Simulation summary

r²SCAN gives AgScS2 (C2, no. 5) a hole mass (harmonic mean over directions) of 0.625 m_e. GGA-PBEsol gives Zn3MgS2Se2 (P3m1, no. 156) (remark: doubtful) a mean lattice thermal conductivity at 300 K of 11.48 W/(m K), a lattice thermal conductivity along the c axis at 300 K of 8.210 W/(m K) and a mean lattice thermal conductivity at 300 K with a single isotope of each element of 11.94 W/(m K). r²SCAN predicts that SrSF (C2/m) has a volume of 19.6 Å³ per atom. HISS gives Cd3MgO4 (P-43m, no. 215) a lowest optical phonon at the zone centre (negative if imaginary) of 91.96 cm⁻¹. HSE predicts that PdK2S2 (Cmc21, no. 36) has a bulk modulus of 36 GPa. GGA-PBEsol predicts that AlCuPtTi (F-43m, no. 216) has a volume of 14.1 Å³ per atom. rVV10 predicts that SbSe2S3F (P1) has a lowest optical phonon at the zone centre (negative if imaginary) of 32.89 cm⁻¹. GGA-PBEsol gives NbHf2CN2 (I4/mmm, no. 139) a density of states within about 0.2 eV of the Fermi level of 0.278 states/eV per atom, a shear modulus (Hill average) of 180.3 GPa, a Young's modulus (Hill average) of 447.0 GPa, an elastic constant C11 of 552.3 GPa, an elastic constant C12 of 245.6 GPa and an elastic constant C13 of 107.0 GPa. r²SCAN predicts that V2SnBaO8 (P-3m1, no. 164) (remark: doubtful) has a mean electron effective mass of 3.15 electron masses. PBE0 gives Ga2NiS4 (C2/m, no. 12) (ε_[010] = -3%, uniaxial) a computed band gap of 2.47 eV. As measured, unstrained Ga2NiS4 (trigonal layered, P-3m1) has an optical gap of 1.5 eV (single crystal, reflectance with Kramers-Kronig analysis). MS-PBEl gives Zr2MoAu (P4/mmm) a formation energy of -0.41 eV per atom. r²SCAN predicts that B19 VPt (Pmma) (+0.8% uniaxial strain along [010]) (remark: without LO-TO splitting) has a highest zone-center phonon frequency of 256 cm⁻¹.